Calculated properties

(110) Pt2CdZn surface (P4/mmm, no. 123), 6.1 Å slab by DFT (PBEsol) -> calculated VBM–CBM gap 0.00 eV
Bi2Sb2SeTe5 (Pm, no. 6), 2D form, 2-layer stack by DFT-LDA -> calculated VBM–CBM gap 0.42 eV
TaWMoAsP2 (Cm, no. 8) by DFT (PBE) -> calculated VBM–CBM gap 0.00 eV
Si2GeO6 (C222, no. 21) by DFT (PBEsol) -> calculated VBM–CBM gap 4.59 eV
(111) cubic magnesium germanide surface, 14.8 Å slab by HSE06@PBE -> calculated VBM–CBM gap 0.86 eV; vs observed: bulk Mg2Ge (Fm-3m): band gap 0.53 eV (300 K, indirect)
Sc2InN3 (I4/mmm) by HSE06 hybrid DFT -> calculated VBM–CBM gap 1.51 eV
PtS (P42/mmc) by HSE06 hybrid DFT -> calculated VBM–CBM gap 1.48 eV; vs observed: optical gap 0.8 eV (300 K, direct)
(100) silver tetrathiophosphate surface (Pmn2_1, no. 31), 3.8 Å slab by PBE0@PBE -> calculated VBM–CBM gap 3.48 eV; vs observed: bulk Ag3PS4 (Pmn21): band gap 2.43 eV (powder, diffuse reflectance)
(0001) Mo3TlTe3 surface (P6_3/m, no. 176), 4.6 Å slab by DFT (PBEsol) -> calculated VBM–CBM gap 0.00 eV
(001) ZrTa2Si6 surface (C222, no. 21), 13.4 Å slab by DFT (PBE) -> calculated VBM–CBM gap 0.00 eV
(010) WMn surface (Cmmm, no. 65), 10.7 Å slab by DFT (PBEsol) -> calculated VBM–CBM gap 0.00 eV
NbWSe4, 2D form by rSCAN (remark: doubtful: a reported test of magnetic order or of stability may not show what is said of it) -> calculated VBM–CBM gap 0.00 eV
(110) zincblende aluminum arsenide surface (F-43m, no. 216), 4.1 Å slab by LAK -> calculated VBM–CBM gap 2.40 eV; vs observed: bulk AlAs (F-43m): band gap 2.16 eV
CuAg3In4S8 (Pm) by DFT (PBE) -> calculated VBM–CBM gap 0.00 eV
BiSbMnFeO6 (R3) by DFT (PBEsol) -> calculated VBM–CBM gap 0.00 eV
(001) rocksalt lead(II) selenide surface (Fm-3m, no. 225), 9.3 Å slab by SCAN -> calculated VBM–CBM gap 0.96 eV; vs observed: bulk PbSe (rocksalt, Fm-3m): band gap 0.26 eV (direct)